DFT results

Task: estimate the DFT (r2SCAN) result for ordered Ta$_{0.5}$Nb$_{2.5}$Mo$_2$Rh (space group I4/mmm).
Answer: formation energy -0.2 eV per atom

Task: estimate the DFT-PBEsol result for CsSnS3 (space group P-1).
Answer: volume per atom 31 Å^3/atom

Task: estimate the DFT-PBEsol result for ordered Mg$_{0.25}$Zn$_{0.75}$Se$_{0.75}$Te$_{0.25}$ (space group Amm2).
Answer: formation energy -0.7 eV per atom

Q: What does PET-OMAD-S (machine-learned potential) give for CoTa$_2$ (space group I4/mcm) ((001) biaxial strain, ε = -1%)?
A: The volume per atom is 15 Å^3/atom.
In experiments on unstrained CoTa2 (I4/mcm), the volume is 15.49 Å³/atom (diffraction).